EAM (force field) predicts that hcp Re (P6_3/mmc, hexagonal) ((10-10) in-plane biaxial strain of +3%, no out-of-plane cell relaxation) has a wavenumber of the lowest-lying optical phonon at the Brillouin zone centre (negative if imaginary) of 121.5 cm^-1.
GGA-PBEsol gives purple plague (Al2Au) (Fm-3m, cubic) a DOS near E_F (about ±0.2 eV) of 0.303 states/eV per atom, a ⟨v_F⟩ of 10.88 10⁵ m/s, a direction-averaged Drude plasma frequency of 7.641 eV and an orientation-averaged ρλ product of 10.09 10⁻¹⁶ Ω m².
PET-OMAD-S (machine-learned potential) predicts that full-Heusler HfNi2Sn (Fm-3m) (remark: without LO-TO splitting) has an ω_max(Γ) of 173 cm^-1.
GLLB-SC gives NaInO2 (R-3m) (-1.5% uniaxial strain along [0001]) (remark: doubtful) a hole effective mass m_h* harmonically averaged over directions of 1.870 m_0.
GGA-PBEsol gives WMoCSi (Pmm2) a K_0 of 264 GPa.
GGA-PBEsol gives Be2CaAs2 (P-3m1, trigonal) a K_0 of 75 GPa.
GGA-PBE gives ordered Mg0.5Cd0.5Se (R3m, rhombohedral) (lattice fixed to that of MgZnSe2) a calculated bandgap of 1.53 eV.
GGA-PBE gives hcp Cd (ε_biax = -0.75% in the (10-10) plane) (remark: doubtful) a DOS near E_F (about ±0.2 eV) of 0.267 states/eV per atom and a strain energy of 0.632 meV atom⁻¹.
PET-OMAD-S (machine-learned potential) predicts that GaAlAs2 (P3m1) has a lattice thermal conductivity (κ_xx + κ_yy + κ_zz)/3 at 300 K of 30.04 W m⁻¹ K⁻¹, a phonon thermal conductivity perpendicular to the c-axis at 300 K of 32.28 W m⁻¹ K⁻¹, a c-axis lattice thermal conductivity at 300 K of 25.58 W m⁻¹ K⁻¹ and a direction-averaged lattice contribution to the thermal conductivity at 300 K with every element isotopically pure of 30.44 W m⁻¹ K⁻¹. Experiment gives Al0.5Ga0.5As (alloy, F-43m) a thermal conductivity of 11 W/(m K) (alloy).
GGA-PBEsol gives AlAg2Ti (P4mm, tetragonal) (lattice fixed to that of TiCu2Al) a DOS near E_F (about ±0.2 eV) of 0.574 states/eV per atom, a ⟨v_F⟩ of 4.088 10⁵ m/s, a direction-averaged Drude plasma frequency of 4.914 eV, a ħω_p,ab of 4.997 eV, an ω_p ∥ c of 4.743 eV and an orientation-averaged ρλ product of 9.997 10⁻¹⁶ Ω m².
GGA-PBEsol gives Pb3CdSe4 (R-3m) a K_0 of 58 GPa.
LDA predicts that wurtzite ZnO (P63mc) (+3.6% biaxial strain in the (0001) plane) has a hole effective mass m_h* harmonically averaged over directions of 0.417 m_0, a strain energy of 19.77 meV atom⁻¹ and a half-trace of the in-plane stress tensor (compression negative) of 7.592 GPa. In experiments on unstrained ZnO (wurtzite, P63mc), the hole mass is 0.59 m_e (single value).
GGA-PBEsol predicts that ZnTe has a calculated direct gap E_g,dir of 1.266 eV. In the lab, it shows a band gap of 2.26 eV (298 K).
LDA gives hcp Sc a cell volume per atom of 22.5 Å^3/atom. In experiments on Sc (P63/mmc), the volume is 24.97 Å³/atom (diffraction).
GGA-PBE predicts that gamma-AlTi has a resistivity–mean free path product in the basal plane of 8.128 10⁻¹⁶ Ω m² and a (ρλ)_c of 10.50 10⁻¹⁶ Ω m².
PET-OMAD-S (machine-learned potential) predicts that ordered Cd0.5Zn0.5Te (P-4m2, tetragonal) has a VRH shear modulus G of 18.05 GPa, a polycrystalline Young's modulus (Hill) of 47.45 GPa, a C11 of 70.80 GPa, a C12 of 20.09 GPa, a C13 of 35.76 GPa and a C33 of 59.38 GPa.
PBEsol+D3(BJ) gives InP (under 2 GPa pressure) a hole effective mass m_h* harmonically averaged over directions of 0.149 m_0. As measured, InP (F-43m) at ambient pressure has a hole mass of 0.64 m_e (weighted average).
r²SCAN predicts that ordered Sn0.25Si0.75 (P-4m2, tetragonal) has a cell volume per atom of 23.4 Å^3/atom.
HSE06@PBE predicts that GaAlBa2Si2H2 (Cm, monoclinic) has a calculated bandgap of 0.96 eV.
LDA predicts that CdZnSSe (R3m) has a calculated direct gap E_g,dir of 0.933 eV. Measurements on Cd0.5Zn0.5S0.5Se0.5 (wurtzite, P63mc) find a band gap of 2.43 eV (film, 300 K, optical transmission).
GGA-PBEsol predicts that ordered Sc0.5Al0.5N (P3m1, trigonal) (lattice fixed to that of GaAlN2) has an average nearest-neighbor distance ⟨d_NN⟩ of 1.872 Å and a mean bond length between the Sc site and its 4 nearest neighbours of 1.977 Å.
LDA+U predicts that TiLiSe2 (P-3m1, trigonal) (lattice fixed to that of LiTiS2) has a DOS near E_F (about ±0.2 eV) of 0.417 states/eV per atom and a ⟨v_F⟩ of 4.701 10⁵ m/s.
mBJ gives CaAl2Si2-type Mg2BaAs2 (P-3m1, trigonal) a hole effective mass m_h* harmonically averaged over directions of 0.366 m_0.
PET-OMat-S+D3(BJ) (machine-learned potential) gives Zn2CdSeTe2 (I-4m2, tetragonal) (remark: doubtful) a lattice thermal conductivity (κ_xx + κ_yy + κ_zz)/3 at 300 K of 4.280 W m⁻¹ K⁻¹, a phonon thermal conductivity perpendicular to the c-axis at 300 K of 4.904 W m⁻¹ K⁻¹ and a direction-averaged lattice contribution to the thermal conductivity at 300 K with every element isotopically pure of 4.369 W m⁻¹ K⁻¹.